A 2D sheet of SnSe₂ (stannic selenide) was studied in PBE, where its ionization potential equals 6.05 eV.

Within HSE06@PBE, a (010)-oriented surface of HfO₂ (hafnium(IV) oxide) in P2₁2₁2 (7.7 Å film) is found to have a calculated smallest direct gap of 3.519 eV. Experimentally, bulk HfO2 (monoclinic, P21/c) has a smallest direct gap of 5.61 eV (powder, 300 K, diffuse reflectance).